- SbAlP2 [No. 160]: PET-OMat-S (machine-learned potential) minimum optical phonon frequency ω_min at the Γ point (imaginary modes negative) 59.23 cm-1
- C13Si3 [P3m1]: MACE-MPA-0 (machine-learned potential) stiffness matrix element C11 596.4 GPa, stiffness matrix element C12 87.32 GPa, stiffness matrix element C13 56.98 GPa, stiffness matrix element C33 405.8 GPa, stiffness matrix element C44 -86.78 GPa
- ordered Ge0.5Si2.5N4 [No. 82], (001) plane strained biaxially by +1.6%, remaining dimensions unchanged: SevenNet-l3i5 (machine-learned potential) strain energy Es 8.372 meV per atom, average in-plane normal stress (+ tensile, − compressive) 8.073 GPa
- barium zirconium titanium oxide (Ba2ZrTiO6) [No. 38], (001) plane strained biaxially by +2%: rigid-ion Morse (force field) (remark: doubtful) strain energy Es 11.03 meV per atom, average in-plane normal stress (+ tensile, − compressive) 6.206 GPa
- tantalum molybdenum oxide (Ta3MoO6) [No. 146]: DFT (PBEsol) mean density of states in a window of roughly ±0.2 eV centred on EF 0.535 states/eV per atom
- copper tin oxide (CuSnO2) [No. 6]: PBE+D3(BJ) mean density of states in a window of roughly ±0.4 eV centred on EF 0.352 states/eV per atom
- rhombohedral In2O3, (10-10) plane strained biaxially by +0.5%: DFT (PBE) strain energy Es 0.361 meV per atom, average in-plane normal stress (+ tensile, − compressive) 1.091 GPa
- FeZrPTe2, sheet: DFT (PBEsol) (remark: doubtful) workfunction 4.78 eV
- Ru-Ni-Ag compound Ru5Ni3Ag2 [No. 65]: RPBE (remark: doubtful: it includes the strain energy of another functional's geometry) ΔEf 0.44 eV atom⁻¹
- lanthanum titanium oxide (La2Ti2O7) [No. 36]: TPSS theoretical minimum direct band gap 3.182 eV [lab value: La2Ti2O7 (P21): optical gap = 4.0 eV]
- Hf-Ni compound HfNi3 [No. 166]: DFT (PBEsol) ΔEf -0.54 eV atom⁻¹ [lab value: HfNi3 (P63/mmc): formation enthalpy = -200 kJ/mol]
- magnesium thallium hydride (MgTlH3) [No. 221], (110) plane strained biaxially by +3%: HSE06@PBE theoretical energy band gap 1.37 eV
- cesium zinc chloride (Cs3ZnCl5) [No. 140], +3% strain along [110], no Poisson relaxation: DFT (PBEsol) electron effective mass m* 0.42 m_0
- MnFe2Co8Ni [Cmm2], -1.2% biaxial strain in the (001) plane: DFT (PBE) lattice parameter a 3.501 Å, unit-cell parameter b 10.50 Å, unit-cell edge length c 7.236 Å, theoretical density 8.701 g/cc, average nearest-neighbor distance 2.458 Å, d_min(Mn–first shell) 2.504 Å
- Hf2TiNb2N5 [Immm]: MACE-MPA-0 (machine-learned potential) (remark: without LO-TO splitting) maximum zone-center phonon frequency (no LO-TO splitting) 577 cm-1
- MnZnSeS [No. 156], (0001) plane strained biaxially by +1.6%: PBE+U theoretical energy band gap 0.85 eV